DFT results

Crystal & Symmetry & Case & Functional & Result & experiment \\
\hline
graphite (C) & P63/mmc & - & rev-vdW-DF2 & volume 9 A^3/atom & volume = 8.82 Å³/atom (diffraction) \\
(11-20)-oriented ZnCdTe$_2$ surface & R3m, No. 160 & t$_{film}$ = 4.4 Å & HSE06@PBE & calculated energy band gap 2.9 eV & - \\
CoNi2S4 & I41/amd & neutral Co interstitial, 28-atom cell & r2SCAN meta-GGA & electronic DOS in a window of about ±0.4 eV centered on the Fermi energy 0.472 states/eV per atom & - \\
BiSbTe$_3$ & - & 2D sheet, biaxially strained in-plane by +3% & DFT (PBEsol) & CBM depth below vacuum 4.7 eV & - \\
Cs2PbCdCl6 & P4/mmm & - & r2SCAN meta-GGA & volume 33 A^3/atom & - \\
GaAl$_3$Pb$_2$O$_8$ & P1, No. 1 & - & DFT (PBEsol) & D$_{calc}$ 5.707 g/cc; mean nearest-neighbour distance 1.845 Å; unit-cell edge length a 5.134 Å; b 5.288 Å; c-axis lattice parameter 8.492 Å; average distance between Ga and its 4 nearest neighbours 1.841 Å & - \\
(100)-oriented FeTiSb$_4$ surface & I422, No. 97 & t$_{film}$ = 6.6 Å & DFT (PBE) & net magnetization 0.3 μ_B/atom & - \\
ordered YGaAl0.5In0.5N3 & P1, #1 & neutral N vacancy (site 6 of 6), 36-atom host supercell & DFT (PBE) & cell spin magnetic moment 1 μB; highest spin magnetic moment among all atomic sites 0.077 μB & - \\